crystal  space group  case  method  remark  highest phonon wavenumber at q = 0 (without LO–TO splitting) [cm⁻¹]  measured
In3AlNSb3  R3m, #160  -  GGA-PBEsol  without LO-TO splitting  599  -
BN  Fmm2, #42  -3% strain along [001], no Poisson relaxation  rev-vdW-DF2  without LO-TO splitting  1442  unstrained BN (hexagonal, AA' stacking, P63/mmc): highest zone-centre phonon = 1367 cm⁻¹ (infrared spectroscopy)
2H-SiC  P63mc  at 10 GPa  GGA-PBEsol  without LO-TO splitting  870  SiC (3-layer polytype, F-43m) at ambient pressure: highest zone-centre phonon = 795 cm⁻¹ (Raman)
anti-CdCl2-type Cs2O  -  biaxially strained by -2.25% in the (0001) plane  r²SCAN  without LO-TO splitting  299  -